K2P4O11 (space group C2, no. 5) by DFT-PBEsol => volume 16.3 Å³ per atom
TbPd3Au4 (space group P-42m, no. 111) by DFT (r2SCAN) => volume 17.4 Å³ per atom
Rb2SrOs2O7 (space group I4/mmm, no. 139) by DFT (r2SCAN) => volume 14.2 Å³ per atom
BaLa(BO3)(CO3) (space group P21/m, no. 11) by DFT (r2SCAN) => volume 14.3 Å³ per atom
CeRhGe2 (space group Cmcm, no. 63) by DFT (r2SCAN) => volume 20.1 Å³ per atom
Ti3Pt3CuSb2 (space group P3m1, no. 156) by DFT (r2SCAN) => volume 19.1 Å³ per atom
LiVO2F2 (space group P21/m, no. 11) by r²SCAN+U => volume 10.9 Å³ per atom
Fr2CoO3 (space group Cm) by r²SCAN+U => volume 23.8 Å³ per atom
Sc2(CN2)3 (space group C2/m) by DFT (r2SCAN) => volume 13.5 Å³ per atom
Tl2PbTe2 (space group R-3m, no. 166) by DFT (r2SCAN) => volume 36.3 Å³ per atom
NaMn4As3 (space group P4/mmm, no. 123) by DFT-PBE => volume 18.0 Å³ per atom
MgFe2Ni6Ge4 (space group P6/mmm) by DFT (r2SCAN) => volume 12.8 Å³ per atom
beta-Fe2O(PO4) by DFT-PBE => volume 11.5 Å³ per atom [lab value: volume 11.08 Å³/atom (293 K, diffraction)]
MnRuO4 (space group P-421m, no. 113) by r²SCAN+U => volume 10.2 Å³ per atom
trirutile-type LiCoFeF6 (space group P42nm, no. 102) by r²SCAN+U => volume 11.1 Å³ per atom
K2Au2SnS4 (space group C222, no. 21) by DFT (r2SCAN) => volume 27.3 Å³ per atom [lab value: K2Au2SnS4 (P-1): volume 26.85 Å³/atom (diffraction)]
K2AgAu (space group Fm-3m, no. 225) by r²SCAN+rVV10 => volume 30.0 Å³ per atom
KNi2F7 (space group Imma, no. 74) by r²SCAN+U => volume 13.4 Å³ per atom
Mn2Cl5 (space group Cc) by r²SCAN+U+rVV10 => volume 22.9 Å³ per atom
GaGe2Br7 (space group P-1, no. 2) by r²SCAN+D4 => volume 32.6 Å³ per atom
sodium bismuth disulfide (NaBiS2) (space group I41/amd, no. 141) by r²SCAN+rVV10 => volume 22.9 Å³ per atom
Li4(PO4)F (space group P21, no. 4) by DFT (r2SCAN) => volume 9.6 Å³ per atom
Lu3BiO3 (space group Imm2) by DFT (r2SCAN) => volume 18.7 Å³ per atom
cadmium selenite (CdSeO3) (space group P213, no. 198) by DFT (r2SCAN) => volume 14.0 Å³ per atom [lab value: CdSeO3 (Pnma): volume 13.43 Å³/atom (298 K, diffraction)]